Computed values

CuFeMg₄La₂ [Amm2] / r2SCAN meta-GGA / shortest La–Fe bond length: 2.77 Å / shortest Mg–Cu bond length: 2.77 Å / shortest Mg–Fe bond length: 2.82 Å / shortest La–Cu bond length: 2.95 Å
Cu₂PtY₈ [C2/m] / r2SCAN meta-GGA / D(EF) with spin-orbit interaction: 0.73 per eV per atom / cohesive energy including spin-orbit coupling: 4.46 eV atom⁻¹
Nb₃NaTe₄O₁₆ [P2₁/m] / r2SCAN meta-GGA / enthalpy of formation: -1.96 eV atom⁻¹
Ga2Al5 [C2/c] / r2SCAN meta-GGA / perceptual lightness L*: 97 / CIE a*: 0.00 / CIELAB b*: 0.00 / chroma (C*ab): 0.00
Cu₂CoLa₃ [Pnma] / r2SCAN meta-GGA / shortest Co–Cu bond length: 2.51 Å / shortest La–Co bond length: 2.86 Å / shortest La–Cu bond length: 2.88 Å
ScZrGa2 [Amm2] / r2SCAN meta-GGA / imaginary part of the interband dielectric function at 0.5 eV: 58 / imaginary part of the interband dielectric function at 0.75 eV: 32 / imaginary part of the interband dielectric function at 1 eV: 26 / imaginary part of the interband dielectric function at 1.25 eV: 19 / imaginary part of the interband dielectric function at 1.5 eV: 18 / imaginary part of the interband dielectric function at 2 eV: 14
molybdenum ferrite (Fe₂MoO₄) [C2/m] / r2SCAN+U / enthalpy of formation: -1.73 eV atom⁻¹
VCoRuIr [Pmmm] / r2SCAN meta-GGA / imaginary part of the interband dielectric function at 3 eV: 27 / imaginary part of the interband dielectric function at 5 eV: 8.0
AgSBr3 [P-1] / r2SCAN+rVV10 / transport spin polarisation: 30 %
LaNi2Zn10 [Fmmm] / r2SCAN meta-GGA / shortest Ni–Zn bond length: 2.48 Å / nearest-neighbour Zn–Zn distance: 2.49 Å / shortest La–Zn bond length: 3.12 Å
Cs2KCmF6 [P-1] / r2SCAN meta-GGA / energy above the convex hull: 9 meV atom⁻¹ / cohesive energy: 4.59 eV atom⁻¹ / ρ: 5.03 g/cm^3 / net magnetic moment: 7 μB per formula unit / SOC-corrected formation energy: -3.454 eV atom⁻¹
YPtAu [Cmcm] / r2SCAN meta-GGA / V/N: 20.7 Å³ per atom
Ga₂Zn₂Ag₇ [Imm2] / r2SCAN meta-GGA / shortest Ag–Ga bond length: 2.65 Å / shortest Ag–Zn bond length: 2.69 Å
KCs₂BP₂ [C2/m] / r2SCAN+rVV10 / electron density-of-states effective mass: 1.0 m0 / effective DOS Nc (T = 300 K): 2.7e+19 cm^-3 / energy separation between the two lowest conduction bands: 0.37 eV / valence-band hole effective mass: 9.2 m0 / mdh*: 9.9 m0 / effective density of states at the valence band edge at room temperature: 7.8e+20 cm^-3
UGaRbCl₆ [P3̄1c] / r2SCAN+U / V/N: 36.0 Å³ per atom
Co2MnAl [P4/mmm] / r2SCAN meta-GGA / enthalpy of formation: -0.34 eV atom⁻¹ [expt.: Co2MnAl (alloy, Pm-3m): formation enthalpy = -0.2861 eV/atom (298 K, high-temperature direct synthesis calorimetry)]